CsCl-type CsBr in Pm-3m by DFT-PBEsol => incompressibility 16 GPa; vs lab value: bulk modulus = 15.8 GPa (295 K, average of room-temperature measurements in Landolt-Börnstein)
Na3MoI6 in Fm-3m, at 15 GPa by DFT-PBEsol => lattice parameter along the a axis 10.24 Å, ρ 5.734 g/cm^3, mean nearest-neighbour (NN) spacing 2.764 Å, Na-site bond distance averaged over the first neighbor shell 3.410 Å
trigonal Al2NP in P3m1, #156, -1.5% (10-10) biaxial strain by MACE-MPA-0 (machine-learned potential) => lowest zone-center optical phonon frequency (negative if imaginary) 160.4 cm⁻¹
trigonal PdCo in P-3m1, #164, -3% (0001) biaxial strain by DFT-PBE (remark: not the ground state; doubtful: the average over energy may be far from the value at the Fermi level itself, and can even change the other way) => density of states within about 0.4 eV of the Fermi energy 1.014 states/eV per atom